Calculated properties

According to BEEF-vdW, lanthanum copper oxyselenide (No. 129) has a heat of formation of -2.03 eV per atom.
According to DFT-HSE06, chalcopyrite AGSe (No. 122) has a computed energy band gap of 1.39 eV. Experimentally, AgGaSe2 (I-42d) has a band gap of 1.85 eV (chalcopyrite).
At the LAK level, C40 niobium disilicide (No. 180) shows a volume of 14.8 Å^3/atom. When it is measured, the volume is 14.60 Å³/atom (diffraction).
According to BEEF-vdW, with its ensemble's spread, tetragonal lanthanum dicarbide (No. 139) has a heat of formation of -0.24 eV per atom. Experiment gives it a formation enthalpy of -17 kcal/mol, or -0.246 eV/atom (298 K).
According to HSEsol, PbFeO(BO3) (No. 62) has a volume of 12.4 Å^3/atom. As measured, it has a volume of 12.39 Å³/atom (293 K, diffraction).
According to LAK, monoclinic nickel(II) tungstate has a unit cell dimension a of 4.629 angstrom, a unit-cell parameter b of 5.726 angstrom, a lattice parameter c of 4.945 angstrom and a beta of 89.93 degrees. When it is measured, a = 4.599, b = 5.661, c = 4.907 Å (powder, on the paper's own axes).
At the B3LYP level, LaVI5O16 (No. 14) (r²SCAN-relaxed geometry) shows a computed energy band gap of 3.76 eV.
At the MACE-MPA-0 (a learned potential that was trained on PBE), at its own relaxed structure and not DFT's level, cubic calcium zirconium oxide shows a heat of formation of -3.01 eV per atom. In the lab, CaZrO3 (Pnma) shows a formation enthalpy of -1767 kJ/mol (298 K, Kubaschewski's thermochemical tables).
At the vdW-DF2 level, lithium gallium sulfide (No. 33) shows a volume of 21.4 Å^3/atom. When LiGaS2 (Pna21) is measured, the volume is 20.01 Å³/atom (diffraction).
At the r2SCAN+D4 level, dicalcium germanide (No. 62) shows a volume of 27.6 Å^3/atom. In the lab, Ca2Ge (P63mc) shows a volume of 31.39 Å³/atom (diffraction).
At the LAK level, CsCl-type YMg shows a B0 of 46 GPa. As measured, it has a bulk modulus of 42 GPa (Voigt average from measured stiffnesses).
At the vdW-DF3-opt2 level, pyrite-type osmium disulfide shows a heat of formation of -0.48 eV per atom. Measurements on it find a formation enthalpy of -146.4 kJ/mol (298 K).
At the optB88-vdW level, B1 calcium telluride shows a unit cell dimension a of 6.356 angstrom. In experiments on CaTe (Fm-3m), a = 6.356 Å (NaCl type, 298 K).
At the r2SCAN+rVV10, Reuss's bound at 300 K level, α-arsenic tritelluride (No. 12) shows a B0 of 22 GPa. In the lab, it shows a bulk modulus of 24 GPa (powder, high-pressure X-ray diffraction).
According to DFT-HSE06, BaGd2ZnO5 (No. 62) (lattice parameters and atomic positions from r2SCAN+D3) (remark: on the structure from r²SCAN+D3) has a high-frequency dielectric constant ε∞ of 4.12.
At the RPA level, Zr2Ga (No. 140) (r²SCAN-relaxed geometry) (remark: from hcp Zr) shows a heat of formation of -0.51 eV per atom. Experimentally, it has a formation enthalpy of -160.2 kJ/mol (powder, high-temperature direct synthesis calorimetry).
At the revTPSS level, kagome CsTi3Bi5 shows an aggregate shear modulus of 16.6 GPa, an orientation-averaged Young's modulus of 41.1 GPa, a ν_iso of 0.237, a C11 of 90.0 GPa, a C12 of 35.4 GPa and a C13 of 11.1 GPa.
According to CAM-B3LYP, paramelaconite (Cu4O3) (r²SCAN-relaxed geometry) has a computed smallest direct gap of 5.70 eV. Experiment gives Cu4O3 (paramelaconite, I41/amd) a smallest direct gap of 1.37 eV (film, 300 K, UV-Vis-NIR transmission and reflectance).
According to vdW-DF-cx, szomolnokite (FeSO4·H2O) (No. 15) has a spin magnetic moment of Fe of 3.33 μB.
At the DFT (LDA) level, BaFe2Se3 (No. 62) (remark: in its own antiferromagnetic order) shows a net spin moment of 0.00 μB/atom.
At the DFT (LDA) level, ErBiW2O9 (No. 62) (remark: 4f levels left out) shows a computed energy band gap of 2.56 eV.
At the DFT-PBEsol level, gallium(III) nitride shows an aggregate shear modulus of 107 GPa, an orientation-averaged Young's modulus of 271 GPa, a ν_iso of 0.261, a C11 of 345 GPa, a C12 of 128 GPa and a C13 of 93.0 GPa. When it is measured, the shear modulus is 118 GPa, the Young's modulus is 294 GPa, the Poisson's ratio is 0.23 (wurtzite), the C11 is 390 GPa (wurtzite, single crystal, bulk), the C12 is 145 GPa (298 K) and the C13 is 110 GPa (wurtzite, 298 K).
According to rVV10, thenardite-type silver sulphate has a unit cell dimension a of 5.592 angstrom, a unit-cell parameter b of 11.142 angstrom and a lattice parameter c of 12.643 angstrom. In the lab, it shows a = 5.796, b = 10.224, c = 12.667 Å (diffraction, on the paper's own axes).
According to AM05, KYbSiS4 (No. 4) has a volume of 24.6 Å^3/atom. When KYbSiS4 (P21) is measured, the volume is 24.10 Å³/atom (298 K, diffraction).